DFT results

When ZB indium monophosphide is calculated with r2SCAN, the formation energy is -0.37 eV per atom. In experiments on InP (F-43m), the formation enthalpy is -75 kJ/mol (298 K, thermochemical tables). We ran LDA on 1:2 ordered perovskite barium calcium tantalate (remark: doubtful: it includes the strain energy of another functional's geometry) and found that its formation energy is -3.42 eV per atom. When α-PbO2-type tin(IV) oxide (Pbcn, no. 60) is calculated with MACE-MPA-0 (machine-learned potential), the formation energy is -1.81 eV per atom. When SnO2 (rutile, P42/mnm) is measured, the formation enthalpy is -138.8 kcal/mol. When ordered W0.25Mo0.75S2 (Pmm2, no. 25) is calculated with optB86b-vdW (remark: doubtful: it includes the strain energy of another functional's geometry), the formation energy is -1.04 eV per atom. When YScAl2N4 (R-3m, no. 166) is calculated with PBEsol, the formation energy is -1.51 eV per atom. We ran PBE+D3(BJ) on WTaS2Se2 (P3m1, no. 156) and found that its formation energy is -0.86 eV per atom. When KLaZr2O6 (I-42m, no. 121) is calculated with PBEsol, the formation energy is -3.27 eV per atom. When Zn4SSe2Te (P3m1, no. 156) is calculated with PBEsol, the formation energy is -0.60 eV per atom. We ran LDA on ScB2N3 (R-3c, no. 167) (remark: doubtful: it includes the strain energy of another functional's geometry) and found that its formation energy is -1.31 eV per atom. When MgCu3O4 (Amm2, no. 38) is calculated with rev-vdW-DF2, the formation energy is -1.10 eV per atom. We ran PET-MAD-S 1.6 (machine-learned potential) on GeSi5N8 (Pm) and found that its formation energy is -1.11 eV per atom. We ran PBE on NbMoO4 (Cm, no. 8) (remark: doubtful: it includes the strain energy of another functional's geometry) and found that its formation energy is -2.03 eV per atom. When AlSnTe2 (P4/mmm, no. 123) is calculated with r2SCAN, the formation energy is -0.16 eV per atom. We ran PBE on MnFeCo6 (P4/mmm, no. 123) and found that its formation energy is 0.05 eV per atom. When ReMoO6 (Amm2) is calculated with rVV10, the formation energy is -1.87 eV per atom. When indium(II) sulfide (InS) (Fm-3m, no. 225) is calculated with PBE+D3(BJ), the formation energy is -0.54 eV per atom. In the lab, InS (Pnnm) shows a formation enthalpy of -33.6 kcal/mol (298 K, combustion calorimetry). We ran PBEsol on Mg2HgZnSe4 (Cm, no. 8) and found that its formation energy is -0.80 eV per atom. We ran SevenNet-l3i5 (machine-learned potential) on cobalt monosilicide (CoSi) (F-43m, no. 216) and found that its formation energy is 0.33 eV per atom. In experiments on CoSi (P213), the formation enthalpy is -95.9 kJ/mol (298 K). We ran PBE on InTaN2F2 (P-4m2, no. 115) and found that its formation energy is -1.26 eV per atom. When Ru3O4 (Fd-3m, no. 227) is calculated with LDA (remark: doubtful: it includes the strain energy of another functional's geometry), the formation energy is -0.71 eV per atom. We ran RPBE on BaSnZr2O6 (Pmm2, no. 25) (remark: doubtful: it includes the strain energy of another functional's geometry) and found that its formation energy is -2.67 eV per atom. We ran LDA on Pb2CrMoO8 (I-4m2, no. 119) (remark: doubtful: it includes the strain energy of another functional's geometry) and found that its formation energy is -1.94 eV per atom. When Mg3HgSTe3 (P3m1, no. 156) is calculated with PET-OMat-S (machine-learned potential), the formation energy is -0.78 eV per atom. We ran LDA on SnGeSe4 (P-3m1) (remark: doubtful: it relaxed to a cell whose proportions differ from the given one's by over 8%) and found that its formation energy is -0.25 eV per atom. We ran r2SCAN on Ta2NbAsO10 (Pm, no. 6) and found that its formation energy is -2.45 eV per atom. We ran PBE on TmFe6Sb6 (Cmcm, no. 63) and found that its formation energy is 0.00 eV per atom. When Al2SbBi (Pm, no. 6) (Pm site ordering, fraction of unlike pairs = 56%) is calculated with PBE (remark: doubtful: it includes the strain energy of another functional's geometry), the formation energy is -0.04 eV per atom. We ran PBE on MgZnO2 (Pmc21) and found that its formation energy is -2.03 eV per atom. When Cd3S2Se (P-3m1, no. 164) is calculated with r2SCAN, the formation energy is -0.71 eV per atom. We ran PBE+rVV10L on GeSi5C6 (P3m1, no. 156) (remark: doubtful: it includes the strain energy of another functional's geometry) and found that its formation energy is -0.15 eV per atom. When In2Ga2AsSb3 (R3m, no. 160) is calculated with LAK (remark: doubtful: it includes the strain energy of another functional's geometry), the formation energy is -0.32 eV per atom. When TiNbC2 (P4/mmm, no. 123) is calculated with SevenNet-0 (machine-learned potential), the formation energy is -0.75 eV per atom.